Calculated properties

Task: estimate the PBEsol result for the (001) facet of PbF2 (No. 92) (10.0 Å thick film).
Answer: electron affinity 2.45 eV

Task: estimate the mBJ result for N_O (site 3 of 4) in NbTaY2O8 (No. 3) (6.25% N substitution).
Answer: total spin moment per cell 1 μB and largest local magnetic moment (spin contribution) 0.564 μB

Q: What does PBEsol give for H_i^0 in δ-HAlO2 (No. 31) (32-atom host supercell, chemical potentials taken from the elemental phases)?
A: The ΔE_f is 3.90 eV.

Task: estimate the r²SCAN result for the (010) surface of TiWGa6 (C2/m) (7.6 Å film).
Answer: workfunction 4.44 eV

Task: estimate the r²SCAN result for the (10-10) facet of WTiGe (No. 189) (12.1 Å thick film).
Answer: workfunction 4.31 eV

Task: estimate the rev-vdW-DF2 result for V_Si^0 (site 3 of 3) in GeSi3 (No. 25) (Si-rich limit, 32-atom supercell under +1% (100) biaxial strain ({110} of the parent cubic lattice)) (remark: doubtful: it includes the strain energy of another functional's geometry).
Answer: ΔE_f 2.98 eV

Q: What does HSE06 give for a neutral In-on-Ga antisite (site 1 of 3) in InGa3SeS3 (P3m1) (32-atom cell)?
A: The calculated largest gap near E_F is 1.961 eV and the calculated E_LUMO − E_HOMO is 1.961 eV.

Task: estimate the AM05 result for the (100) facet of TaTiGeSi3 (No. 5) (4.2 Å thick film) (remark: doubtful: it includes the strain energy of another functional's geometry).
Answer: γ_surf 1.80 J/m2

Q: What does WC give for MnP-type CrP?
A: The DOS within ~0.2 eV of E_F is 0.817 states/eV per atom.

Task: estimate the r2SCAN+D3(BJ) result for a nanosheet of alpha-PtO2 (No. 164) (layer count 4).
Answer: electron affinity 5.57 eV

Task: estimate the PBEsol result for the (111) facet of AlCo3 (No. 221) (8.1 Å thick film).
Answer: DOS within ~0.2 eV of E_F 1.343 states/eV per atom, spin polarisation near the Fermi level -75.45 % and largest local magnetic moment (spin contribution) 1.598 μB

Task: estimate the optB88-vdW result for V_O^0 in cuprite-type Ag2O (Ag-rich limit, 48-atom supercell) (remark: doubtful: it includes the strain energy of another functional's geometry).
Answer: ΔE_f -0.81 eV

Task: estimate the PBEsol result for NiPtGe2 (No. 31).
Answer: DOS within ~0.2 eV of E_F 0.297 states/eV per atom

Q: What does r2SCAN+rVV10 give for Hf2SnGeO8 (No. 3)?
A: The effective mass of electrons is 0.47 m_e.

Q: What does LDA give for the (001) facet of Pd4Se (No. 114) (11.3 Å thick film)?
A: The DOS within ~0.2 eV of E_F is 0.642 states/eV per atom.

Task: estimate the PBE+D3(BJ) result for SbGaSe2Te (No. 160).
Answer: ΔH_f -0.30 eV/atom

Task: estimate the optB88-vdW result for CdZnBe10O12 (No. 1) (remark: doubtful: the cell isn't fully relaxed).
Answer: harmonic average of the effective mass of holes over crystal directions 1.753 m_e

Q: What does PBE give for the (11-20) facet of AlScO3 (No. 148) (10.2 Å thick film)?
A: The calculated electronic band gap is 3.51 eV.

Task: estimate the r²SCAN result for SrAu5 (P6/mmm).
Answer: lattice parameter a 5.645 Å and lattice constant c 4.641 Å
Experiment gives it a = 5.627, c = 4.616 Å (diffraction).

Task: estimate the PBEsol result for the (100) facet of PtCoSi2 (No. 31) (10.3 Å thick film).
Answer: DOS within ~0.2 eV of E_F 0.381 states/eV per atom

Task: estimate the PBEsol+D3 result for the (11-20) facet of CuPt-type GaInAs2 (6.3 Å thick film).
Answer: electron affinity 4.62 eV

Q: What does SevenNet-0 (machine-learned potential) give for HfTiZr2O8 (P-1)?
A: The ΔH_f is -3.31 eV/atom.

Q: What does BLYP give for V_Zr^0 in ZrHfO4 (No. 88) (24-atom supercell)?
A: The total spin moment per cell is 4 μB and the largest local magnetic moment (spin contribution) is 0.657 μB.

Q: What does PBE give for Cu_Pt in Al2Pt (No. 139) (+1% biaxial strain in the (001) plane, 1/8 doping)?
A: The DOS within ~0.4 eV of E_F is 0.392 states/eV per atom.

Task: estimate the PBE result for the (11-20) facet of CrNaSe2 (No. 166) (7.6 Å thick film).
Answer: valence band maximum below the vacuum level 4.17 eV

Q: What does r²SCAN give for the (11-20) surface of Al2NP (P3m1) (6.9 Å film)?
A: The electron affinity is 3.50 eV.

Task: estimate the PBE result for the (100) facet of Pd2EuSi2 (No. 139) (4.2 Å thick film).
Answer: largest local magnetic moment (spin contribution) 6.755 μB

Task: estimate the r2SCAN+D4 result for Zn_Ag (site 3 of 4) in AlAg (No. 6) (doped with 25% zinc and biaxially strained by +1.5% in the (001) plane) (remark: doubtful: the k-mesh, or the interpolation on it, may be too coarse).
Answer: DOS within ~0.4 eV of E_F 0.321 states/eV per atom

Task: estimate the r²SCAN result for CdZnAg8Mg2Li4 (No. 10).
Answer: DOS within ~0.4 eV of E_F 0.295 states/eV per atom

Q: What does PBE0@PBE give for a nanosheet of AlOF (No. 59) (1-layer slab)?
A: The electron affinity is 1.40 eV.

Q: What does PBE give for AlGaAsSb (No. 6)?
A: The modulus of rigidity (Hill average) is 31.77 GPa, the Young's modulus (Voigt–Reuss–Hill average) is 79.52 GPa, the ω_max(Γ) of the simulation cell is 344.8 cm^-1, the Poisson's ratio (Voigt–Reuss–Hill average) is 0.251, the Vickers hardness H_V from an empirical formula is 4.798 GPa and the isotropic aggregate V_P is 4.595 km/s.

Q: What does PBEsol give for C_N in Al3GaN4 (No. 215) (1-in-16 replacement) (remark: doubtful)?
A: The total spin moment per cell is 1 μB.